Simulation summary

Ge1 Se1 Sn2 Te2 (P-3m1), biaxially strained by -0.8% in the (0001) plane by GGA-PBE => V/N 29.4 A^3/atom
TiCu (Amm2), -3% uniaxial strain along [100] by LDA => V/N 13.4 A^3/atom; vs experiment: unstrained TiCu (P4/mmm): volume 14.08 Å³/atom (diffraction)
zinc-blende SiGe by PW91 => V/N 22.5 A^3/atom
AlCu (P-1), +1% uniaxial strain along [001] by CHGNet 0.3.0 (machine-learned potential) => V/N 14.0 A^3/atom; vs experiment: unstrained AlCu (C2/m): volume 14.03 Å³/atom (diffraction)